Within HSE06, BrHMg (space group R-3m) is found to have a theoretical band gap Eg of 3.46 eV.
Within r2SCAN, Na2Hf3S6 (space group C2/m) is found to have a total magnetic moment per atom of 0.00 μB per atom.
F12Fe2KLi2Rb3 (space group R3m) was studied in r2SCAN, quasi-harmonic to first order, where its direction-averaged linear expansion coefficient αL(300 K) computed with the r2SCAN functional equals 35.4 ppm/°C, its average Grüneisen parameter at 300 K (r2SCAN) equals 1.78 and its (∂P/∂T)_V at 300 K (r2SCAN) equals 4.59 MPa/K.
Within r2SCAN+U, F3Mn3N (space group Pm-3m) is found to have a bulk modulus B0 of 118 GPa.
Within r2SCAN, alpha-Ge3N4 is found to have an average volume per atom of 12.4 Å3/atom.
Within r2SCAN, Sr2Pb (space group Pnma) is found to have an average volume per atom of 39.1 Å3/atom. In the lab, Sr2Pb (Pnma) shows a volume of 38.47 Å³/atom (diffraction).
Si2Te (space group Cmcm) was studied in r2SCAN+D4, where its bulk modulus B0 equals 35 GPa.
Bi2HfO4Se (space group P21/c) was studied in r2SCAN+rVV10, where its electron DOS mass equals 0.28 mₑ, its valence-band DOS effective mass equals 3.60 mₑ, its smallest vertical gap to the next band up among states near the conduction band edge equals 0.22 eV, its minimum directional electron effective mass equals 0.18 mₑ, its maximum directional electron effective mass equals 0.86 mₑ and its magnitude of the exchange splitting of the conduction band edge equals 0.00 eV.
Ag2GaInTe4 (space group I-42m) (temperature: 300) was studied in r2SCAN+rVV10, where its largest principal value of the r2SCAN BTE lattice thermal conductivity tensor at 300 K equals 1.61 W/mK, its average LTC at 300 K excluding isotope scattering, from r2SCAN Boltzmann transport calculations equals 1.45 W/mK, its four-phonon (4ph) share of scattering among the phonons responsible for heat transport at 300 K from the Peierls–Boltzmann equation in r2SCAN equals 33.1 %, its phonon mean free path at 50% cumulative lattice thermal conductivity at 300 K (BTE, r2SCAN) equals 16.3 nm, its aa component of the lattice thermal conductivity tensor at 300 K (BTE with r2SCAN force constants) equals 1.61 W/mK and its phonon thermal conductivity along b at 300 K from r²SCAN Boltzmann transport calculations equals 1.61 W/mK.
C14 CaMg2 was studied in r2SCAN, where its phonon-limited resistivity at 300 K along the most conductive direction (r2SCAN) equals 11.28 micro-ohm cm, its resistivity anisotropy ρ_max/ρ_min (r2SCAN) equals 1.12, its ρph(77 K) from Ziman's formula with r2SCAN equals 1.70 micro-ohm cm, its r2SCAN relative temperature coefficient of the electron-phonon resistivity, d(ln ρ)/dT, at 300 K equals 0.367 % per K, its Drude relaxation time at 300 K (r2SCAN) equals 22.4 fs and its r2SCAN plasma frequency equals 4.24 eV.
Ge3Si4Sr (space group R-3m) (gap: HSE06, wavelength: 365, period: 100, width: 30, height: 150) was studied in Meep, on PBEsol, where its wire grid polarizer contrast ratio at 365 nm equals 49.2 dB and its wire-grid polarizer transmittance at 365 nm equals 58 %.
KMoO3 (space group Pm-3m) (compare: mixture) was studied in PBEsol, where its volume calculated with the PBEsol functional equals 11.91 Å3/atom, its energy of formation ΔEf (GGA-PBEsol) equals -2.134 eV atom⁻¹ and its PBEsol max. site moment equals 0.00 Bohr magnetons.
Within HSE06, AlNb3O6 (space group P6322) (temperature: 300) is found to have a lattice thermal cond. κ_latt ∥ c (T = 300 K, HSE06, Boltzmann eq.) of 12.63 W/mK.
Within r2SCAN, As6Ca3Fe5Ga (space group P1) is found to have an elastic shear modulus of 14 GPa and an E of 40 GPa.
Al4Nb (space group I4/m) was studied in r2SCAN, where its theoretical band gap Eg equals 0.00 eV.
Within PBEsol, Reuss's bound at 300 K, BaCaF6La2O2 (space group P4mm) is found to have a PBEsol-calculated K_Reuss at 300 K of 84.9 GPa.
Within HSE06, HfO4Ti (space group P21) is found to have a theoretical band gap Eg of 4.14 eV. In experiments on HfO4Ti (orthorhombic, Pbcn), the optical gap is 3.42 eV (film, annealed, indirect allowed transition, XPS Hf:Ti 0.38:0.62, optical absorption).
Cs2GaSb2 (space group Pnma) was studied in HSE06, where its theoretical band gap Eg equals 1.51 eV.
The (321) surface of Ba2AuP (space group Fm-3m) was studied in r2SCAN+rVV10, where its surface energy per unit area equals 0.69 J/m^2.
Al2S3 (space group Cmc21) was studied in HSE06, where its total magnetic moment per atom equals 0.00 μB per atom.
Within r2SCAN, F6Hg2K (space group R32) is found to have a Fermi velocity (RMS average) of 4.48 10⁵ m/s, an unscreened plasma frequency along a of 2.78 eV, a plasma frequency ωp along b of 2.78 eV and an unscreened plasma frequency along c of 2.78 eV.
Within r2SCAN, ZnGa3Al2As6 (space group P31m) is found to have an intermediate-to-maximum principal plasma frequency ratio of 1, a total solar absorptance of a smooth, flat surface of 72 %, a daylight transmittance at a film thickness of 200 nm of 21 %, a Q_LSP (−ε′/ε″) at 555 nm of 0.00, a R at 555 nm of 25 % and a reflectance difference between polarizations at 555 nm of 4 points.
Within Boltzmann equation in r2SCAN+U, BaCuO4 (space group P-1) (remark: without scattering by spins) is found to have a κ_lat anisotropy ratio (max/min) at 300 K from BTE calculations using r2SCAN with a Hubbard U correction of 1.53, a κ_lat along the lowest-conductivity axis (T = 300 K, BTE, r²SCAN+U) of 2.14 W/mK and a Tr(κph)/3 at 300 K from the phonon Boltzmann equation at the r2SCAN+U level of 2.65 W/mK.
Within AMSET (on HSE06's bands), As8Cd4Ge2SiSn (space group P-4) (wavelength: 850, thickness: 800, diameter: 10, bias: 2.8, gap: HSE06, bands: hse06) is found to have a μn (photodiode) of 5555.0 cm² V⁻¹ s⁻¹ and a hole mobility in the photodiode of 487.0 cm² V⁻¹ s⁻¹.